Computed values

At the PET-OMat-S (machine-learned potential) level, Sc2TiN2 [Immm] shows a lowest zone-center optical phonon frequency (negative if imaginary) of 203.3 cm⁻¹. At the BEEF-vdW level, RuRh3 [Pmmm] shows a ΔH_f of 0.02 eV atom⁻¹. At the SOGGA11 level, Nb2WTaC4 [Cm] shows a N(E) within ~0.2 eV of E_F of 0.638 states/eV per atom. According to revTPSS, Zr3S2Se4 [P3m1] (remark: doubtful: it includes the strain energy of another functional's geometry) has a ΔH_f of -1.47 eV atom⁻¹. At the RS-DDH level, cristobalite-type boron arsenate [I-4] ((110) biaxial strain, ε = -1.2%) shows a computed E_g^dir of 8.602 eV. According to HSE06, W3Si4 [I4/mmm] has a N(E) within ~0.2 eV of E_F of 0.161 states/eV per atom, a G_Hill of 198.6 GPa, an E_VRH of 472.9 GPa, an elastic constant C11 of 427.2 GPa, an elastic constant C12 of 167.8 GPa and an elastic constant C13 of 145.4 GPa. According to HSE06+D3(BJ), TiTe3 [P21/m] has a cell volume per atom of 24.7 Å3/atom. At the r2SCAN level, TiIrCu4 [F-43m] shows a ΔH_f of -0.19 eV atom⁻¹. According to LDA, In3Ga4P6As [R3m] has an electron effective mass of 0.05 m_0. According to r2SCAN, SnSi3Ge4 [P3m1] (at 1.5 GPa) has a N(E) within ~0.2 eV of E_F of 0.078 states/eV per atom. At the LDA level, ZrGe3S2Se6 [Pm] shows a N(E) within ~0.4 eV of E_F of 0.318 states/eV per atom. According to HSE06, Sc2AsO2 [I4/mmm] has a N(E) within ~0.2 eV of E_F of 0.107 states/eV per atom, a G_Hill of 25.90 GPa, an E_VRH of 71.38 GPa, an elastic constant C11 of 164.8 GPa, an elastic constant C12 of 124.6 GPa and an elastic constant C13 of 35.07 GPa. According to TASK, Hg3ZnS2Se2 [Cmm2] has a computed bandgap energy of 0.66 eV. At the AM05 level, Mg2HfZr3In6 [I4mm] (external pressure of 4.5 GPa) shows a N(E) within ~0.4 eV of E_F of 0.547 states/eV per atom. At the PET-OMAD-S (machine-learned potential) level, InAl4GaN6 [Cm] shows a cell volume per atom of 11.3 Å3/atom. According to Stillinger-Weber (force field), CdHg5Se3Te3 [P3m1] has a cell volume per atom of 30.9 Å3/atom. At the r2SCAN level, Sr2Si3Al5 [P-4m2] (cell parameters taken from Sr2Ga3Al5) shows a mean NN distance of 2.767 Å and a d_avg (Si site to first-shell neighbours) of 2.560 Å. At the rigid-ion Morse (force field) level, zinc silicate (Zn2SiO4) [I-42m] (under uniaxial strain of -0.5% in the [001] direction) shows a total energy per atom referenced to zero strain of 0.029 meV per atom and a σ (uniaxial, tension positive) of -0.152 GPa. According to r2SCAN, BaSrAsI [R3m] ((11-20) biaxial strain, ε = -1.6%) has a computed bandgap energy of 1.59 eV. At the r2SCAN level, TiN [P63/mmc] shows an incompressibility of 238 GPa. When TiN (Fm-3m) is measured, the bulk modulus is 277 GPa. According to HSE12s, GeBiTe3 [R-3] has a computed bandgap energy of 0.49 eV. According to OFR2, HfZr3Ta4N4 [I4mm] has a ΔH_f of -1.29 eV atom⁻¹. At the PBEsol level, BaPbSSe [R3m] shows a cell volume per atom of 30.2 Å3/atom. According to r2SCAN+rVV10, SBr [Aea2] (external pressure of 4 GPa) has a cell volume per atom of 23.4 Å3/atom. Experiment gives SBr (Aea2) at ambient pressure a volume of 30.02 Å³/atom (diffraction). At the r2SCAN+rVV10 level, In4Sn2SeS [I-4] shows an In2SnSe–In2SnS mixing energy (I-42d endmembers as reference) of 1.126 meV per atom. According to r2SCAN, SrCaAl2Si2O8F2 [C2] ((010) biaxial strain, ε = -2.25%) has a cell volume per atom of 10.7 Å3/atom. At the r2SCAN level, VCr3Se3S3 [P1] (remark: not the ground state) shows a ΔH_f of -1.01 eV atom⁻¹. According to PBEsol, Mg2RhAlIn2 [C2/m] has a cell volume per atom of 19.3 Å3/atom. According to r2SCAN+D3(BJ), NbSn2PtS8 [P2/m] has a ΔH_f of -0.67 eV atom⁻¹. At the rev-vdW-DF2 level, NaInP2Se3S3 [P1] shows an electron effective mass of 0.34 m_0. According to r2SCAN, B5N3PAs [Imm2] ((100) biaxial strain, ε = +3%) has a longest As–neighbour distance in the first coordination sphere of 2.004 Å and an ε_⊥ (normal to the (100) plane) of -0.887 %. At the PBEsol level, CsLi2Sb [Fm-3m] (remark: doubtful: the cell is unstable against strain in DFT) shows an elastic constant C11 of 62.02 GPa, an elastic constant C12 of 4.62 GPa and an elastic constant C44 of -10.23 GPa.